First-principles data

When a 2D form of TiHf2S6 [No. 12] (1 monolayer) is calculated with r2SCAN+D3(BJ), the hole effective mass mh* harmonically averaged over directions is 0.239 m0.

When a (010)-oriented surface of ZnMg3O4 [No. 12] (4.5 Å thin film) is calculated with RPBE, the calculated direct gap Eg,dir is 0.719 eV.

We ran PBEsol on AgW4 [No. 139] and found that its K0 is 252 GPa.

We ran PET-MAD-S 1.6 (machine-learned potential) on ZnCuS2 [No. 156] and found that its K0 is 81 GPa.

We ran HSE06@PBE on a (010)-oriented surface of AlNa3GeSe [No. 46] (13.8 Å thin film) and found that its EA is 1.91 eV.

When a (111)-oriented surface of fluorite-type CuAl2 (13.2 Å thin film) is calculated with r2SCAN, the density of states N(E) averaged over approximately EF ± 0.2 eV is 0.386 states/eV per atom.

We ran PBEsol on InCuBaH6 [No. 216] and found that its calculated band gap is 0.00 eV.

When Rb2PtI6 [Fm-3m] is calculated with PBEsol, the lattice parameter a is 11.15 angstrom. Experiment gives Rb2PtI6 (Fm-3m) a = 11.217 Å (diffraction).

We ran PBE on a (11-20)-oriented surface of CoFeSi4 [No. 166] (3.8 Å thin film) (remark: doubtful) and found that its density of states N(E) averaged over approximately EF ± 0.2 eV is 0.782 states/eV per atom.

We ran PBE+D3(BJ)-ATM on a (11-20)-oriented surface of WZ aluminum arsenide (12.0 Å thin film) and found that its ionization potential is 5.39 eV. In experiments on AlAs (F-43m), the ionisation energy is 6 eV.

When a (11-20)-oriented surface of AlBN2 [No. 156] (5.7 Å thin film) is calculated with PBE, the EA is 2.71 eV.

When Ag-site Ni (Ni_{Ag}) in AgAuSb [No. 129] (substituted fraction x = 1/8) is calculated with LDA (remark: doubtful: it includes the strain energy of another functional's geometry), the substitutional energy is 0.31 eV.

When a (100)-cut slab of MoWTa (thickness: approx. 8 Å, indexing: ordered cell, substitution: Ti for outermost Mo) is calculated with LDA, the density of states N(E) averaged over approximately EF ± 0.2 eV is 1.040 states/eV per atom.

When Ge3SSeTe [No. 156] is calculated with HSE03, the calculated direct gap Eg,dir is 0.709 eV.

We ran PBE+D3(BJ) on SrBa3F4Cl4 [No. 107] (remark: doubtful: it includes the strain energy of another functional's geometry) and found that its ΔE_mix vs. P4/nmm BaFCl and P4/nmm SrFCl is 8.403 meV/atom.

When a (100)-oriented surface of CuZrSiP [No. 129] (3.6 Å thin film) is calculated with LDA, the density of states N(E) averaged over approximately EF ± 0.2 eV is 0.420 states/eV per atom.

When bismuth oxyselenide [No. 139] is calculated with SevenNet-0 (machine-learned potential), the volume is 19.1 Å³/atom. When Bi2O2Se (I4/mmm) is measured, the volume is 18.49 Å³/atom (diffraction).

We ran PBEsol on Al2ScYN4 [No. 1] and found that its heat of formation is -1.49 eV atom⁻¹.

We ran PBEsol on neutral Sn on the Si site (Sn_{Si}) in SnSi4C5 [No. 82] (30-atom supercell) and found that its calculated largest energy gap near the Fermi level is 1.489 eV and its calculated E_LUMO − E_HOMO is 1.489 eV.

When Te-site Sb (Sb_{Te}) (site 4 of 5) in Mn3Cd2Te5 [No. 8] (substituted fraction x = 1/15) is calculated with PBEsol (remark: not the ground state), the lattice parameter a is 7.781 angstrom, the unit-cell parameter b is 4.496 angstrom, the unit-cell parameter c is 18.25 angstrom, the doped-site bond distance d_avg, averaged over the 4 nearest neighbours is 2.679 angstrom and the change in cell volume per atom is -0.974 %.

When AlIn2ScN4 [No. 8] is calculated with r2SCAN, the calculated band gap is 1.68 eV.

We ran PW91 on a (110)-cut slab of barium telluride (approximately 10 Å thick, with Sr on the outermost Ba sites) and found that its EA is 2.73 eV.

When a (010)-oriented surface of Ni3Pd2Co [No. 38] (7.5 Å thin film) is calculated with r2SCAN (remark: doubtful: it includes the strain energy of another functional's geometry), the E_surf is 2.02 J/m².

We ran PBEsol on SnSiO4 [No. 65] and found that its volume is 9.9 Å³/atom.